First-principles data

Calculations on As_{Sn} in Sr2SnO4 (space group P42/ncm, No. 138) (1 out of 4) with SCAN0 yield a computed widest gap near the Fermi level of 2.542 eV and a computed gap between filled and empty levels of 0.000 eV. In experiments on undoped Sr2SnO4 (Cmce), the optical gap is 4.6 eV (roughly, at an unstated temperature, by optical absorption).

With PBEsol, we obtain for Cu2GeO3(010) (space group Cc, No. 9) (10.6 Å thick film) an electron affinity of 5.7 eV.

Calculations on the (10-10) surface of Ti3Rh4Au (space group R-3m) (5.0 Å film) with r²SCAN yield a work function of 4.2 eV.

With PBEsol, we obtain for Zr2CoNi(010) (space group P21/m, No. 11) (8.0 Å thick film) a density of states within about 0.2 eV of the Fermi level of 0.870 states/eV per atom.

Calculations on DyNi2Ge2(100) (space group I4/mmm, No. 139) (8.1 Å thick film) with PBEsol yield a net magnetic moment of 0.9 μB per atom.

With HSE06, we obtain for Sn5GeSe6(010) (space group C2/m, No. 12) (18.7 Å thick film) a computed band gap of 0.2 eV.

With PBEsol, we obtain for Hg_{In} in Gd3InO6 (space group Cmc21, No. 36) (1 out of 4) a lattice constant a of 8.956 Å, a lattice constant b of 11.21 Å, a lattice constant c of 5.601 Å, a mean distance from the doped site to its 4 nearest neighbours of 2.241 Å and a change in volume per atom of -0.364 %.

With r²SCAN, we obtain for MoBiF6 (space group R-3, No. 148) a lattice constant c of 15.50 Å.

With HSE06, we obtain for SrMoNiP2(100) (space group I-4m2, No. 119) (7.8 Å thick film) (remark: doubtful: a missing or small moment may come from starting with too little spin, or none) a density of states within about 0.2 eV of the Fermi level of 0.331 states/eV per atom.

With r²SCAN+rVV10, we obtain for Sc2Mn2CSi2(100) (space group I4/mmm, No. 139) (3.8 Å thick film) a net magnetic moment of 1.1 μB per atom.

With r²SCAN+D3(BJ)-ATM, we obtain for MgY4Zn2Al (space group R-3m, No. 166) a computed band gap of 0.0 eV.

Calculations on the (001) surface of ScBiO4 (space group P2/c) (10.6 Å film) with HSE06 yield a computed band gap of 2.2 eV.

Calculations on Al substituting for Bi in skippenite (Bi2Se2Te) (space group R-3m) (1 in 14) with HSE06 (remark: doubtful: it includes the strain energy of another functional's geometry) yield a substitution energy of -0.8 eV.

Calculations on HoSb(110) (space group Fm-3m, No. 225) (4.3 Å thick film) with PBEsol yield a work function of 4.5 eV.

With BEEF-vdW, we obtain for a neutral Be vacancy in NaBe4As3 (space group P4/mmm) (64-atom cell, from the pure elements) (remark: doubtful: it includes the strain energy of another functional's geometry) a formation energy of 0.6 eV.

Calculations on a nanosheet of ordered In0.5Ga0.5S (space group P63mc, No. 186) (3-layer stack) with rev-vdW-DF2 yield a computed smallest direct gap of 1.062 eV.

With SevenNet-l3i5 (machine-learned potential), we obtain for As_{P}× in In3GaP2As2 (space group Fmm2, No. 42) (32-atom simulation cell, with respect to the elemental phases) a formation energy of 0.0 eV.

Calculations on TaPd3(001) (space group P21/m, No. 11) (9.0 Å thick film) with r²SCAN yield a surface energy of 2.0 J/m².

With PBEsol, we obtain for Pd3S(100) (space group Cmcm, No. 63) (14.6 Å thick film) a surface energy of 1.5 J/m².

Calculations on Ni2Si(010) (space group Pmmn, No. 59) (9.4 Å thick film) with HSEsol (remark: doubtful: it includes the strain energy of another functional's geometry) yield a surface energy of 2.4 J/m².

With r²SCAN, we obtain for V8Cr3W (space group C2/m, No. 12) a bulk modulus of 218 GPa.

With PBEsol, we obtain for Sr4Sb2N(100) (space group I4/mmm, No. 139) (7.5 Å thick film) a surface energy of 0.7 J/m².

With PBEsol, we obtain for Ir_{Co} (8-fold site) in Fe2Co3 (space group I4/mmm, No. 139) (1 out of 15) a substitution energy of 0.3 eV.

Calculations on perovskite LaLuO3 with PBEsol yield a formation energy of -3.6 eV per atom.

Calculations on Cu2NiO3(100) (space group Pmmn, No. 59) (3.9 Å thick film) with r²SCAN (remark: not the ground state) yield a surface energy of 1.0 J/m².

With HSE03, we obtain for La2Sb(101) (space group P4/nmm, No. 129) (16.4 Å thick film) (remark: doubtful: it includes the strain energy of another functional's geometry) a surface energy of 1.0 J/m².

With HSE06, we obtain for V_{N}× (next to 3 Hf and 3 Zr) in Hf6ZrC3N4 (space group C2/m, No. 12) (42-atom supercell) a density of states within about 0.4 eV of the Fermi level of 0.182 states/eV per atom.

Calculations on Zr_{Ta} in TaNbInC (space group P-6m2, No. 187) (1 out of 8) with BEEF-vdW yield a density of states within about 0.4 eV of the Fermi level of 0.426 states/eV per atom.

With BEEF-vdW, we obtain for Sb_{Pb} (site 1 of 2) in Pb3SnSe4 (space group Pmn21, No. 31) (1 out of 12) (remark: doubtful: it includes the strain energy of another functional's geometry) a substitution energy of 1.1 eV.

With LDA, we obtain for a nanosheet of HfTiSnS6 (space group Cm, No. 8) (2-layer stack) (remark: doubtful) an electron affinity of 6.0 eV.

Calculations on Pt substituting for Co (site 1 of 3) in La2Co5B4 (space group Fmmm) (1 in 15) with HSE06 yield a substitution energy of -1.3 eV.

Calculations on Bi substituting for Pb in PbB2ZrO6 (space group R-3) (1 in 7) with r²SCAN yield a lattice constant a of 5.064 Å, a lattice constant c of 16.84 Å, a mean distance from the doped site to its 6 nearest neighbours of 2.606 Å and a change in volume per atom of 0.411 %.